Computed values

With r2SCAN, we obtain for chalcopyrite AgGaTe2 a mean atomic volume of 31 Å3/atom. Experimentally, AgGaTe2 (I-42d) has a volume of 29.51 Å³/atom (diffraction).

With r²SCAN+rVV10, we obtain for VMo2NbO8 (space group P2/m, #10) (remark: doubtful: it includes the strain energy of another functional's geometry) an enthalpy of formation of -2.4 eV/atom.

With PET-OMat-S (machine-learned potential), we obtain for Al7P4Sb3 (space group R3, #146) (remark: without LO-TO splitting) a top zone-centre optical mode of 407 1/cm.

Calculations on CoAg2Cu2 (space group I4/mmm, #139) (ε_biax = +2% in the (001) plane) with PET-OMat-S (machine-learned potential) yield a mean atomic volume of 14 Å3/atom.

Calculations on Rh7Li (space group Fm-3m) with HSE06 (remark: without LO-TO splitting) yield a top zone-centre optical mode of 407 1/cm.

With LDA, we obtain for MgV2S4 (space group Fd-3m, #227) (tetrahedral magnetic structure) a net magnetization of 0.0 μ_B/atom.

With vdW-DF2, we obtain for chalcopyrite AgAlS2 (space group I-42d) (+1.5% shear strain between [110] and [001]) a harmonic average of the effective mass of holes over crystal directions of 1.385 mₑ, a strain energy Es of 0.402 meV per atom and a τ of 0.375 GPa.

With r2SCAN, we obtain for Pt6Cu3AlIn2 (space group C2/m, #12) (remark: without LO-TO splitting) a top zone-centre optical mode of 291 1/cm.

With r2SCAN, we obtain for GaAl3P2Sb2 (space group Amm2) (-1% uniaxial strain along [001]) a harmonic average of the effective mass of holes over crystal directions of 0.237 mₑ, a strain energy Es of 0.586 meV per atom and an axial stress under uniaxial loading (tensile positive) of -0.758 GPa.

Calculations on In4Ga2Se5S (space group P3m1, #156) (external pressure of 6 GPa) with PET-OMat-S+D3(BJ) (machine-learned potential) yield a mean atomic volume of 24 Å3/atom.

Calculations on GaAl7P2As6 (space group Pm, #6) (ε_biax = -2% in the (100) plane) with HSE06 yield a lattice constant a of 6.971 Å, a lattice constant b of 3.897 Å, a cell length c of 12.92 Å, a theoretical density of 3.690 g/cm³, a mean nearest-neighbor separation of 2.396 Å and a shortest Ga nearest-neighbour distance of 2.384 Å.

Calculations on Ta4RuCo7 (space group P2/m) with SevenNet-0 (machine-learned potential) yield a lowest Γ-point phonon frequency excluding acoustic modes (imaginary reported as negative) of 20.72 1/cm.

Calculations on V4Fe2NiPtSn4 (space group I-4, #82) with MACE-MPA-0 (machine-learned potential) yield a stiffness matrix element C44 of 23.59 GPa, a ν (Hill average) of 0.385, a polycrystalline P-wave velocity of 4.560 km s⁻¹, a polycrystalline transverse sound velocity of 1.970 km s⁻¹ and a Debye temperature from elastic constants of 255.7 K.

Calculations on WCo3Si5 (space group I-4m2, #119) with PET-OMat-S (machine-learned potential) yield a mean atomic volume of 13 Å3/atom.

Calculations on Sc4LiCu2Zn (space group R-3m, #166) with PBEsol yield an enthalpy of formation of -0.2 eV/atom.

Calculations on SnSiGeO6 (space group P1, #1) ((010)-plane biaxial strain: +2.4%, cell clamped out of plane) with r2SCAN yield a computed VBM–CBM gap of 3.6 eV.